## AuSn2In2 intermetallic (C2, No. 5), Li_Au (site 1 of 2), 1 out of 6
PBEsol results
average DOS within approximately ±0.4 eV of the Fermi level: 0.416 states/eV per atom

## HfZrSe2Te2 (C2/m, No. 12)
PBE+D3(BJ) results
V/N: 26.7 Å^3/atom

## cubic caesium lead bromide (Pm-3m, No. 221)
PBE results
V/N: 43.2 Å^3/atom
measured: volume = 40.45 Å³/atom (diffraction)

## Hf6Ta2TeSSe14, neutral V_Hf (site 4 of 4) in a sheet, 24-site supercell
PBEsol results
work function φ: 5.82 eV

## CuInF4 (copper indium fluoride) (C2/m, No. 12), (100) face, 10.3-Å-thick slab
PBEsol results
work function φ: 5.25 eV

## pseudobrookite-type magnesium dititanate(001) surface, 9.9-Å-thick slab
PBE results
CBM depth below vacuum: 3.81 eV

## iron(II) metasilicate (FeSiO3) (C2/c, No. 15), (001) face, 7.5-Å-thick slab
r2SCAN+rVV10 results
ionization potential (IP): 4.66 eV

## GeSiN2O(100) surface (P21, No. 4), 4.8-Å-thick slab
revPBE results
ionization potential (IP): 6.74 eV